- YNi₂B₂C (yttrium nickel borocarbide) (I4/mmm): MS2 rigidity modulus μ of the isotropic aggregate 84.6 GPa, Young's modulus of a randomly oriented polycrystal 221 GPa, polycrystalline Poisson's ratio ν 0.308, single-crystal elastic constant C11 298 GPa, single-crystal elastic constant C12 156 GPa, single-crystal elastic constant C13 131 GPa [measured: C11 279.4 GPa (77 K, ultrasonic phase method), C12 145 GPa (300 K, time of flight), C13 125 GPa (single crystal, 300 K, resonant ultrasound spectroscopy)]
- PtHg (P4/mmm): optB88-vdW compressional wave velocity v_p 3.22 km s⁻¹, transverse sound velocity v_t 1.31 km s⁻¹, T_D 167 K [measured: PtHg (tetragonally distorted cubic, P4/mmm): Debye temperature 206 K (from recoil-free fraction, two-phase PtHg + Hg2Pt sample, 199Hg Mössbauer spectroscopy)]
- hexagonal LaBr3 (P63/m): r²SCANh calculated electronic band gap 4.6 eV [measured: optical gap 5.4 eV (10 K, synchrotron luminescence excitation spectra)]
- Mn2O3 (Pbca): vdW-DF-cx mean atomic volume 10 Å3/atom [measured: volume 10.43 Å³/atom (diffraction)]
- NaCl-type tin(II) telluride: optB86b-vdW single-crystal elastic constant C33 128 GPa, single-crystal elastic constant C44 16.2 GPa, single-crystal elastic constant C66 16.2 GPa [measured: C44 9.7 GPa (single crystal)]
- CuSe₃Br (Pmna): PBE0 formation energy per atom -0.2 eV/atom
- BiTeCl (P63mc): rev-vdW-DF2 lattice parameter along the a axis 4.270 Å, unit-cell parameter c 12.580 Å [measured: a = 4.241 Å]
- cubic Laves phase Al₂Lu: LDA mean atomic volume 18 Å3/atom
- Fe7C3 (Pnma): HSE06+D3 bulk elastic modulus 186 GPa [measured: Fe7C3 (phase not stated): bulk modulus 186 GPa (300 K, ferromagnetic, powder X-ray diffraction)]
- corundum-type Ta₂Mg₄O₉: HSE06+D3 frequency of the highest optical mode at Γ with LO–TO splitting 847 cm^-1
- α-cesium chloride (Pm3̄m): LAK mean atomic volume 35 Å3/atom [measured: volume 34.84 Å³/atom (diffraction)]
- Cu3Mg(OH)6Cl2 (P-3m1): AM05 lattice parameter along the a axis 6.236 Å, unit-cell parameter c 5.760 Å [measured: a = 6.273, c = 5.747 Å (293 K, diffraction)]
- filled skutterudite Fe₄PrP₁₂: rVV10 formation energy per atom -0.5 eV/atom
- LaB₆ (lanthanum hexaboride) (Pm3̄m): SCAN bulk elastic modulus 182 GPa [measured: bulk modulus 164 GPa (CaB6 type)]
- T′-phase neodymium cuprate: AM05 (remark: 4f moments left out) m_spin(Cu) 0.00 μB [measured: ordered moment 0.46 μB (for Cu, neutron scattering)]
- SrGa₂O₄ (strontium gallate) (P2₁/c): GGA-PBE formation energy per atom -2.2 eV/atom
- α-strontium metatantalate: HSE mean atomic volume 13 Å3/atom [measured: volume 13.12 Å³/atom (diffraction)]
- half-Heusler ZrNiSn (F-43m): vdW-DF3-opt2 lattice parameter along the a axis 6.105 Å [measured: a = 6.108 Å (laboratory powder XRD)]
- cubanite (Fe₂CuS₃): optB86b-vdW (remark: in its own antiferromagnetic order) magnetization M 0.0 Bohr magnetons per atom
- CaMn2O4 (Pbcm): rVV10 calculated min. direct gap 1.54 eV
- TlCr5Se8 (C2/m), on the r2SCAN structure: r²SCANh calculated electronic band gap 1.0 eV
- Sr(OH)₂ (strontium hydroxide) (Pnma): revPBE+D3 calculated electronic band gap 4.4 eV
- Gd₂Ba₃P₄S₁₆ (Pbcn): vdW-DF-cx formation energy per atom -1.3 eV/atom
- kesterite-type copper zinc germanium selenide: r²SCAN0 lattice parameter along the a axis 5.611 Å, unit-cell parameter c 11.033 Å [measured: a = 5.61 Å (X-ray diffraction)]
- Eu (europium) (Im3̄m): PBE0 mean atomic volume 49 Å3/atom
- KSb (P2₁/c): PBE0 formation energy per atom -0.5 eV/atom [measured: formation enthalpy -82.42 kJ/mol, or -0.4271 eV/atom (298.15 K, National Bureau of Standards selected value)]
- ZnTe (F-43m): rVV10 rigidity modulus μ of the isotropic aggregate 21.2 GPa, Young's modulus of a randomly oriented polycrystal 54.8 GPa, polycrystalline Poisson's ratio ν 0.291, single-crystal elastic constant C11 61.8 GPa, single-crystal elastic constant C12 34.7 GPa, single-crystal elastic constant C13 34.7 GPa [measured: shear modulus 23.5 GPa, Young's modulus 64 GPa (zincblende, isotropic polycrystal average), Poisson's ratio 0.3, C11 71.3 GPa (300 K), C12 40.7 GPa (cubic)]
- cooperite (platinum(II) sulfide): PBE0 calculated electronic band gap 2.4 eV [measured: optical gap 0.8 eV (300 K, direct)]
- TmFeO₃ (thulium orthoferrite) (Pnma), after r2SCAN+rVV10 structural relaxation: HSE (remark: on the structure from r²SCAN+rVV10) high-frequency relative permittivity 4.94
- TiFe (Pm-3m): PBE+D3 mean atomic volume 12 Å3/atom [measured: volume 13.18 Å³/atom (diffraction)]
- FeB-type MnB (Pnma): r²SCANh lattice parameter along the a axis 5.560 Å, b-axis length 2.942 Å, unit-cell parameter c 4.112 Å [measured: a = 5.539, b = 2.962, c = 4.127 Å (single crystal, 295 K, single-crystal X-ray diffraction, on the paper's own axes)]
- NaTl-type InLi: GGA-PBE bulk elastic modulus 33 GPa [measured: bulk modulus 39 GPa (NaTl type)]